DFT results

[TM] LaY3O6 (R-3): hole effective mass mh* harmonically averaged over directions = 1.911 mₑ
[DD-r2SCANH] CsLiMoO4 (P63): calculated bandgap energy = 8.56 eV [measured: CsLiMoO4 (F-43m): optical gap 4.2 eV (single crystal, optical absorption edge)]
[HSE06] Al5Pt2Ta (Fmmm): density of electronic states g(E) within roughly 0.4 eV on either side of the Fermi level = 0.258 states/eV per atom
[HISS] (110) ordered Mg2.5Zn0.5Ga2 surface (P4/mmm), 9.3-Å-thick slab (remark: doubtful: the cells may differ in a second way, such as a distortion that only some of them made, so their differences needn't come from the stated change): vacuum work function = 3.92 eV
[PBEsol] Cd2Sn2AsSb3 (C2), neutral As-on-Sn antisite, 32-atom cell, from the pure elements: E_f = 0.87 eV
[HISS] (111) WNb surface (Fd-3m), 14.8-Å-thick slab: calculated bandgap energy = 0.00 eV
[HSE06] (010) HT-PtTiGe surface, 7.7-Å-thick slab: vacuum work function = 4.62 eV
[PBEsol] Al2CuSe4 (P-42m): density of electronic states g(E) within roughly 0.4 eV on either side of the Fermi level = 0.486 states/eV per atom
[PBEsol] corundum-type Ti2O3 (R-3c), Pb substituting for Ti, 1 in 16: density of electronic states g(E) within roughly 0.4 eV on either side of the Fermi level = 0.541 states/eV per atom
[DD-RSH-CAM] LiCO2 (P21/c): calculated largest energy gap near the Fermi level = 9.007 eV, calculated highest occupied to lowest unoccupied eigenvalue gap = 9.007 eV
[PBEsol] BaIn4Ga3 (P4/mmm), neutral In vacancy, 32-atom cell: density of electronic states g(E) within roughly 0.4 eV on either side of the Fermi level = 0.325 states/eV per atom
[PBEsol] Al2AgMgSr (Imm2): Debye temperature from elastic constants = 302.9 K